Computed values

YSc2GaN4 (space group Cm), at 12 GPa
functional: PBE
harmonic average of the effective mass of holes over crystal directions: 0.528 m_e

WC-type niobium mononitride
functional: PBEsol
average volume per atom: 11 Å³/atom
experiment: volume = 10.44 Å³/atom (diffraction)

Zr2GeSiO8 (space group I-4), -1% biaxial strain in the (001) plane
functional: PBEsol
lattice parameter along the a axis: 4.750 angstrom
cell parameter along the c axis: 10.59 angstrom
mass density: 5.713 g/cm³
nearest-neighbor distance averaged over all atoms: 1.778 angstrom
shortest O nearest-neighbour distance: 1.657 angstrom
distance from oxygen to the furthest atom in its first coordination sphere: 1.763 angstrom

VPBr (space group P-6m2)
functional: LDA
remark: without LO-TO splitting
highest-frequency Γ mode without LO–TO splitting: 316 1/cm

Ag2MgSiO4 (space group I-4)
functional: PBEsol
formation energy from the elements: -1.8 eV/atom

InGa2AsSb2 (space group I-4m2)
functional: RPBE
average volume per atom: 25 Å³/atom

PdPtFeMn (space group Pmmm), on the lattice of MnFePtNi
functional: PBEsol
mean density of states in a window of roughly ±0.4 eV centred on EF: 0.807 states/eV per atom
maximum spin magnetic moment on a single atom: 3.085 μ_B

ZnHgBr4, atomically thin sheet
functional: HSEsol
computed band gap: 3.1 eV

SnCoS3 (space group R3c), no spin
functional: rSCAN
mean density of states in a window of roughly ±0.2 eV centred on EF: 0.538 states/eV per atom

CaBaF2I2 (space group R3m)
functional: PBE+D3
computed direct gap Eg,dir: 3.722 eV

ZrSSe (space group P3m1)
functional: r2SCAN
remark: doubtful: it includes the strain energy of another functional's geometry
formation energy from the elements: -1.7 eV/atom

Mo2Se3Te (space group P3m1), +0.75% uniaxial strain along [0001]
functional: GW (G0W0 from PBE)
computed band gap: 1.0 eV
experiment: Mo2Se3Te (alloy, P63/mmc): optical gap = 1.42 eV (1 layer, photoluminescence peak)

VCsBr3 (space group P63/mmc), no spin
functional: PBEsol
average volume per atom: 29 Å³/atom
experiment: VCsBr3 (P63/mmc): volume = 31.36 Å³/atom (diffraction)

LaLuO3 (space group P3m1), +0.75% biaxial strain in the (0001) plane
functional: PBEsol
static dielectric constant: 22
experiment: unstrained LaLuO3 (perovskite, Pnma): static permittivity = 22 (single crystal)

NbTiCGe (space group R3m)
functional: PET-MAD-S 1.6 (machine-learned potential)
G_VRH: 77.32 GPa
Young's modulus E in the Hill approximation: 196.9 GPa
C11: 252.0 GPa
C12: 89.22 GPa
C13: 99.80 GPa
C33: 220.3 GPa

Al2NiPt (space group P4/mmm), +1.12% shear strain between [010] and [001]
functional: PBE
mean density of states in a window of roughly ±0.2 eV centred on EF: 0.383 states/eV per atom
average Fermi velocity: 7.550 10⁵ m/s

ZrHfSr2O6 (space group Fm-3m), at 3 GPa
functional: LAK
average volume per atom: 14 Å³/atom

Li2TaSbN4 (space group C2/m)
functional: LDA
⟨dNN⟩ (Sb site, 6-fold coordination): 2.122 angstrom

Al4SbAs3 (space group P-43m)
functional: revTPSS
average volume per atom: 25 Å³/atom

GaIn3SbP3 (space group R3m), -1.5% biaxial strain in the (0001) plane, other dimensions held
functional: LDA
strain energy: 5.905 meV atom⁻¹
half-trace of the in-plane stress tensor (compression negative): -2.498 GPa

NbZrN2 (space group P4/mmm)
functional: PBEsol
formation energy from the elements: -1.6 eV/atom

MoSTe, sheet, +1% uniaxial strain along a shortest lattice vector
functional: PBE
remark: doubtful
E_vac − E_CBM: 4.9 eV

CrTiN (space group Cmmm)
functional: PET-OMat-S (machine-learned potential)
lowest zone-centre optic mode frequency (negative when imaginary): 99.35 1/cm

TiZrSr2O6 (space group P4/mmm), at 6 GPa
functional: PBE
computed direct gap Eg,dir: 2.507 eV